We ran PBEsol on WCrN (space group P4/nmm) (+2% uniaxial strain along [110], other dimensions held) and found that its computed band gap is 0.00 eV.

We ran HSE06 on Sr3BPO3 (space group P6_3/mmc, No. 194) (fixed Ba3BPO3 cell) and found that its computed band gap is 2.48 eV.

When ZrIn2PbO6 (space group R32, No. 155) is calculated with HSE06@PBE, the computed band gap is 3.28 eV.

When α-lithium ferrophosphate (ε_biax = +1.6% in the (100) plane) is calculated with HSE03 (remark: not the ground state), the computed band gap is 3.76 eV.

We ran rev-vdW-DF2 on Pb2InTaO6 (lead indium tantalate) (space group Pmm2, No. 25) and found that its computed band gap is 2.55 eV.

When MgCdSiGeO6 (space group R3) (+2.25% biaxial strain in the (0001) plane) is calculated with HSE06@PBE, the computed band gap is 4.10 eV.

When Ga2TeSe (space group R3m, No. 160) (ε_biax = -1.5% in the (0001) plane) is calculated with r²SCAN+D3(BJ), the computed band gap is 1.04 eV. Experimentally, GaTe0.5Se0.5 (alloy, monoclinic, C2/m) has a band gap of 1.8 eV (nanostructure, photoluminescence).

When Li2KBN2 (space group I4/mmm, No. 139) (+1.5% biaxial strain parallel to (110), zero out-of-plane strain) is calculated with GW (G₀W₀@PBE), the computed band gap is 5.17 eV.

We ran PBE on Li5AuCl6 (space group R3, No. 146) (-1.2% uniaxial strain parallel to [0001]) and found that its computed band gap is 2.60 eV.

When ScGe2SbS5 (space group P3m1, No. 156) is calculated with LDA, the computed band gap is 0.60 eV.

We ran PBE0 on AlInSb2 (space group P-4m2, No. 115) (-1% uniaxial strain parallel to [100]) and found that its computed band gap is 1.91 eV.

When Sn3PbBa2O9 (space group P4/mmm, No. 123) (sheared by +3.6% between the [100] and [001] axes) is calculated with HSE06@PBE, the computed band gap is 2.28 eV.

When an atomically thin sheet of HfSeTe is calculated with WC, the computed band gap is 0.00 eV.

When Al3InZn2O8 (space group Cm, No. 8) (+2% uniaxial strain parallel to [100]) is calculated with PW91, the computed band gap is 2.05 eV.

When A15 trichromium silicide (ε_biax = -1.2% in the (111) plane) is calculated with LAK, the computed band gap is 0.00 eV. In the lab, unstrained Cr3Si (A15, Pm-3n) shows a band gap of 0 eV (metallic, no gap).

When AlB2N3 (space group P-6m2, No. 187) (pressurized to 6 GPa) is calculated with PBE+D3(BJ), the computed band gap is 0.00 eV.

We ran HSEsol on Ga2AlBN4 (space group Cm) and found that its computed band gap is 4.10 eV.

We ran PBE on W3TaN4 (space group Pmm2, No. 25) and found that its computed band gap is 0.00 eV.

We ran HSE06@PBE on InGaSSe (space group P3m1) (-1.5% biaxial strain in the (0001) plane) and found that its computed band gap is 1.71 eV.

We ran HSE06 on Ba2Mn3As2O2 (space group I-4m2) (-2% uniaxial strain along [110]) and found that its computed band gap is 0.00 eV.

When MoW2NbS8 (space group P3m1, No. 156) (ε_biax = -1.5% in the (0001) plane) is calculated with r2SCAN, the computed band gap is 0.00 eV.

When SiGeP2O (space group P2_1, No. 4) (ε_biax = +1% in the (010) plane) is calculated with r2SCAN, the computed band gap is 1.59 eV.

When MgSnN2 (magnesium tin nitride) (space group R3m, No. 160) is calculated with PW91, the computed band gap is 0.00 eV. Experimentally, MgSnN2 (alloy, Fm-3m) has a band gap of 2.3 eV.

When zinc-blende aluminium arsenide (space group F-43m, No. 216) (-1.2% uniaxial strain parallel to [001]) is calculated with SCAN, the computed band gap is 1.63 eV. Experimentally, unstrained AlAs (F-43m) has a band gap of 2.16 eV (298 K).

When GeSi2O6 (space group C222) is calculated with HSE06, the computed band gap is 6.55 eV.

When rhodochrosite (manganous carbonate) is calculated with HSEsol, the computed band gap is 5.36 eV.

We ran GW (G₀W₀@PBE) on cubic strontium difluoride (space group Fm-3m, No. 225) and found that its computed band gap is 9.94 eV.

When MnP-type chromium(III) phosphide (ε_biax = -1.5% in the (100) plane) is calculated with RPBE, the computed band gap is 0.00 eV.

We ran PBE0 on AlInZnO4 (space group R3m, No. 160) and found that its computed band gap is 4.15 eV.

When Cd3SeTe2 (space group Imm2, No. 44) (pressurized to 4 GPa) is calculated with PBEsol0, the computed band gap is 2.22 eV.

We ran HSE06 on MnSeO4 (manganese(II) selenate) (space group Cmcm, No. 63) (moments aligned ferromagnetically) (remark: doubtful: the step to a band edge, which was taken from another method's bands, may not hold here) and found that its computed band gap is 2.81 eV.

When Sn2Se3Te (space group P3m1, No. 156) is calculated with PBE+D3(BJ), the computed band gap is 0.00 eV.